Computed values

indium oxyfluoride (InOF) [Fddd, #70] by r2SCAN -> formation energy per atom -2.2 eV atom⁻¹
SnTi2Sb3 [Cmcm, #63] by r2SCAN -> net spin moment 0.0 μ_B/atom
rhombohedral BaTiO3 [R3m] by r2SCAN+rVV10 -> mean atomic volume 13 Å3/atom [experiment: volume 12.84 Å³/atom (diffraction)]
IrOsTa3B2 [Amm2, #38] by PBE -> mean atomic volume 13 Å3/atom
Cu3Co3O8 [P-4m2] by r2SCAN -> maximum local magnetic moment 2.34 μB, magnetization 0.00 T, absolute spin polarisation at the Fermi level 81 %, energy by which FM order is favored over the best competing order -51 meV per magnetic atom
(001) WYC2 surface [Pnma, #62] by r2SCAN -> WF 4.4 eV
HfTaRh4B4 [P1] by r2SCAN -> B_0 264 GPa
CoVB8 [P2/m, #10] by PBE -> net spin moment 0.0 μ_B/atom
barium hexafluorostannate (BaSnF6) [R-3, #148] by r2SCAN -> B_0 43 GPa
sodium trichloride (NaCl3) [P212121, #19] by r2SCAN -> mean atomic volume 27 Å3/atom
Fe2MnNi3O8 [R-3m, #166] by r2SCAN+U -> net spin moment 0.1 μ_B/atom
FeHf2P2 [P63/mmc, #194] by r2SCAN -> formation energy per atom -1.0 eV atom⁻¹
BaCuO2 [Cmcm] by r2SCAN -> mean atomic volume 18 Å3/atom
KCoO2 [I-42d], transition: Néel by PBE+U linear response, Monte Carlo -> T_N (linear response) 705 K
CoMnO4H [Pm, #6] by r2SCAN+rVV10 -> B_0 214 GPa
Ta2PtS6 [C2/m, #12] by rev-vdW-DF2 -> net spin moment 0.0 μ_B/atom
WMg2Te2Cl4 [R3m, #160] by r2SCAN -> mean atomic volume 25 Å3/atom
Na8Se3S [I4/mmm, #139] by HSE06 -> calculated band gap 3.1 eV
MoSm2SiO8 [I-4m2, #119], temperature: 1200 by PET-OMat corrected by r2SCAN -> CTE anisotropy Δα (max − min over a, b and c) between 300 K and 1200 K, from MD using a DFT-corrected force field 9.6 ppm/K, unsigned secant linear expansion coefficient α from 300 K to 1200 K 5.4 ppm/K
Ni4SiAs [Pmn21] by r2SCAN -> net spin moment 0.0 μ_B/atom
Be3Zr2Si [P6/mmm, #191] by r2SCAN -> mean atomic volume 14 Å3/atom
strontium lutetium oxide (SrLu2O4) [Fd-3m, #227] by r2SCAN -> mean atomic volume 16 Å3/atom
TaTi2MgN5 [Cm, #8] by r2SCAN+rVV10 -> formation energy per atom -1.5 eV atom⁻¹
δ-InNi by r2SCAN -> mean atomic volume 15 Å3/atom